Simulation summary

Compound  Space group  Case  Theory  Remark  Result  lab value
Au₇Co  #225  using the Ir₇Co cell parameters  HSE03  -  electronic DOS in a window of about ±0.2 eV centered on the Fermi energy 0.265 states/eV per atom; near-EF spin polarization -6.76 %; maximum local spin moment 2.013 μB  -
beta-brass (CuZn)  -  ε_biax = -1.5% in the (111) plane  DFT (LDA)  -  V/N 11.5 Å3/atom  unstrained CuZn (Pm-3m): volume = 12.77 Å³/atom (diffraction)
C₂H₅N₇O₄  #14  external pressure of 1 GPa  HSE06+D3(BJ)  doubtful: the cell isn't fully relaxed; without LO-TO splitting  highest-frequency Γ mode without LO–TO splitting 3465 cm-1  -
LaLuMg₂  #225  -  DFT-r2SCAN  -  E_f -0.10 eV per atom  -
Pd₇Rh₂  #69  -  SevenNet-l3i5 (machine-learned potential)  -  Hill-averaged shear modulus GH 58.57 GPa; aggregate Young's modulus Y (VRH) 158.3 GPa; Poisson's ratio from the Hill-averaged bulk and shear moduli 0.352; polycrystalline longitudinal elastic wave velocity vl 4.700 km/s; aggregate shear-wave velocity VS 2.248 km/s; θD from elastic constants 304.3 K  -
PtSeO4  Cmcm  at 2.5 GPa  DFT-PBEsol  doubtful: the gap is so narrow that the bands may be inverted  direction-averaged hole mass mh (harmonic mean) 1.915 m0  -
GeLu₂O₂  #139  -  MACE-MPA-0 (machine-learned potential)  -  Hill-averaged shear modulus GH 27.91 GPa; aggregate Young's modulus Y (VRH) 73.77 GPa; C11 164.9 GPa; C12 62.65 GPa; C13 13.64 GPa; C33 128.1 GPa  -
CdO₃Zn₂  #156  -  rSCAN  -  calculated band-gap energy 0.46 eV  -